formula  symmetry  case  theory  remark  highest zone-center phonon [cm⁻¹]  experiment
C22H4F8O2  P-1  at 4 GPa  PET-MAD-S 1.6+D3(BJ) (machine-learned potential)  without LO-TO splitting  3275  -
B1 InAs  -  -  DFT-LDA  without LO-TO splitting  129  InAs (F-43m): highest zone-centre phonon 214.8 cm⁻¹
RbH3Cu2S2O10  C2/m, #12  -  SevenNet-0 (machine-learned potential)  not the ground state; without LO-TO splitting  3554  -
AlSc2InN4  P2/m, #10  -  MACE-MPA-0 (machine-learned potential)  without LO-TO splitting  612  -
CoNi2Ge  P4/mmm  -  PET-OMat-S (machine-learned potential)  without LO-TO splitting  291  -
C4H7BrAtNS2  Cc, #9  -  PET-MAD-S 1.6 (machine-learned potential)  without LO-TO splitting  3116  -
Ca6TaSO7  F-43m, #216  -  GGA-PBEsol  without LO-TO splitting  554  -
TiIrCoAl  F-43m, #216  -  optPBE-vdW  without LO-TO splitting  314  -
RbUO3Cl  P21/m, #11  ε_[100] = +1%, uniaxial  r²SCAN  without LO-TO splitting  838  -
CaCdPH  R-3m, #166  -  MACE-MPA-0+D3(BJ) (machine-learned potential)  without LO-TO splitting  1194  -
LaTa2Si2C  P4/mmm  -  MACE-MPA-0 (machine-learned potential)  without LO-TO splitting  470  -
Mg2Co3Ga  R-3m, #166  -  SevenNet-l3i5 (machine-learned potential)  without LO-TO splitting  316  -
CsK2AsO4  I-42m, #121  -  MACE-MPA-0 (machine-learned potential)  without LO-TO splitting  742  -
Np  P4/nmm, #129  ε_biax = +2.4% in the (001) plane  GGA-PBEsol  without LO-TO splitting  132  -
Na2SnCl4I2  I4/mmm  -  MACE-MPA-0 (machine-learned potential)  without LO-TO splitting  300  -
beta-UCdO4  -  ε_[001] = +1.6%, uniaxial  r²SCAN  without LO-TO splitting  721  -